Computed values

We ran r²SCAN+D3(BJ) on tetragonal Cu₂PbPAs (space group P4mm) and found that its theoretical band-gap energy is 0.00 eV. We ran MACE-MPA-0+D3(BJ) (machine-learned potential) on trigonal Ga₂NAs (space group P3m1) ((0001) plane strained biaxially by -1.2%) and found that its elastic strain energy is 1.881 meV atom⁻¹ and its average in-plane stress (tensile positive) is -1.487 GPa. When orthorhombic Al₄PAs₂Sb (space group Pmm2) ((001) plane strained biaxially by +2%) is calculated with DFT (r2SCAN), the average volume per atom is 24.2 Å^3/atom. When LuScSi2Se7 (space group C2) (at 8 GPa) is calculated with DFT (r2SCAN), the orientationally averaged effective hole mass (harmonic average) is 0.370 m0. When orthorhombic ScB₃N₄ (space group Pmm2) is calculated with DFT (LDA), the electronic density of states near the Fermi level (within about 0.2 eV) is 0.181 states/eV per atom. We ran PET-OMat-S (machine-learned potential) on trigonal Cd₃MgCo₂O₆ (space group P31m) (remark: not the ground state) and found that its bulk modulus is 103 GPa. We ran optB88-vdW on cubic Ag₃AuCl₄ (space group P4̄3m) and found that its lowest ω_opt(Γ) (< 0 if imaginary) is -34.13 cm-1. When monoclinic MgCdZn₂O₄ (space group Pm) (ε_[010] = +1.2%, uniaxial) is calculated with HSE06@PBE, the theoretical band-gap energy is 2.34 eV. We ran DFT-PBEsol on orthorhombic ScNbO₄ (space group Cmmm) and found that its average volume per atom is 11.8 Å^3/atom. When a 2D slab of Bi₂As₂Se₃TeS₂ is calculated with DFT-PBE, the E_vac − E_CBM is 5.12 eV. When orthorhombic AuVO₂ (space group Ama2) is calculated with PBE+U, the lattice constant a is 24.80 Å, the b is 5.351 Å and the unit-cell edge length c is 3.133 Å. We ran DFT-PBEsol on a 2D slab of SnGeBi₄Te₈ (in-plane uniaxial ε = +2%, ⊥ shortest lattice translation) (remark: doubtful: the k-points may have missed a band edge, or a crossing of bands) and found that its valence band maximum below the vacuum level is 5.16 eV. We ran PET-OMAD-S (machine-learned potential) on a sheet of VSe2 (remark: without LO-TO splitting) and found that its highest optical phonon frequency at Γ is 368 cm-1. In experiments on BiNbO4 (Pnna), the highest zone-centre phonon is 894 cm⁻¹ (powder, Raman scattering at room temperature). We ran PET-OMAD-S (machine-learned potential) on tetragonal BiNbO₄ (space group P4̄m2) (remark: without LO-TO splitting) and found that its highest optical phonon frequency at Γ is 577 cm-1. We ran DFT-PBE on trigonal HgZrCO (space group P3m1) and found that its theoretical minimum direct band gap is 2.042 eV. We ran DFT-PBE on HfZr5Ti4Si6 (space group Amm2) (+3% biaxial strain in the (001) plane, other dimensions held) and found that its average nearest-neighbor distance ⟨dNN⟩ is 2.735 Å, its shortest bond length from Si to its first coordination sphere is 2.725 Å and its distance from Si to its farthest first-shell neighbor is 3.213 Å. When SnSiO4 (space group P21) (+1.2% uniaxial strain along [100]) is calculated with DFT (r2SCAN) (remark: doubtful), the orientationally averaged effective hole mass (harmonic average) is 4.512 m0. When monoclinic Ta₄NbCr₃C₄ (space group Pm) is calculated with DFT (r2SCAN), the average volume per atom is 12.4 Å^3/atom. When TaVO5 (space group P21/m) is calculated with hybrid DFT (HSE06), the theoretical minimum direct band gap is 3.222 eV. When tetragonal TaWO₄ (space group I4₁md) is calculated with PET-OMat-S (machine-learned potential) (remark: doubtful: it relaxed to a cell whose proportions differ from the given one's by over 8%), the single-crystal elastic constant C44 is 71.26 GPa, the Poisson's ratio (Hill) is 0.332, the longitudinal wave speed cL in a polycrystal is 5.663 km s⁻¹, the transverse elastic wave velocity in the polycrystal is 2.843 km s⁻¹ and the ΘD (elastic) is 408.1 K. When trigonal HfTa₂N₃ (space group P3̄m1) is calculated with DFT-PBEsol, the average volume per atom is 10.8 Å^3/atom. We ran DFT (r2SCAN) on monoclinic LaScSi₂O₇ (space group C2) and found that its theoretical minimum direct band gap is 5.423 eV. We ran DFT-PBEsol on monoclinic GaAl₃N₄ (space group Cm) ((001) plane strained biaxially by +0.5%) and found that its average volume per atom is 10.8 Å^3/atom. We ran DFT-PBEsol on orthorhombic Ge₂N₂O (space group Cmc2₁) ((001) plane strained biaxially by +1.6%) and found that its elastic strain energy is 3.960 meV atom⁻¹ and its average in-plane stress (tensile positive) is 3.248 GPa.